DFT results

compound; space group; system; theory; mean atomic volume [A^3/atom]; measured
MgSiF6 (magnesium fluosilicate); R-3, No. 148; -; r²SCAN; 11.2; -
YMgPd2; Fm-3m; -; r²SCAN; 18.9; -
Ta2H; P42; -; r²SCAN; 13.0; -
CaLuO2(NO2); Cmm2; -; HSE; 14.4; -
TiFeH2; Cmmm, No. 65; no spin; GGA-PBE; 7.5; TiFeH2 (P2/m): volume = 7.78 Å³/atom (diffraction)
MnCrTeI; P-3m1, No. 164; -; r2SCAN+rVV10; 27.0; -
(CO2)(Cl2); R-3m; -; r2SCAN+D4; 20.4; -
Fe(TeO3)F; P2_1/c, No. 14; -; r2SCAN+rVV10; 13.1; volume = 13.11 Å³/atom (293 K, diffraction)
Mo3Zn; Pm-3n; -; r²SCAN; 15.0; -
Fe3Sn2F13; C2; -; GGA-PBE; 15.2; -
Ba2SrWO6; R-3, No. 148; -; HSEsol; 15.3; -
U5BN4; I4/m, No. 87; -; r²SCAN; 15.4; -
Rb3Au3Sn2; R-3m, No. 166; -; r²SCAN; 38.7; -
Cs2Ni(PO4)(OH); Cc, No. 9; -; r2SCAN+U; 17.6; -
Cs2CoSiO4; Cmc21; -; GGA-PBE; 19.3; volume = 18.46 Å³/atom (diffraction)
NbMn6Ga2Ge4; P6/mmm; -; r²SCAN; 14.1; -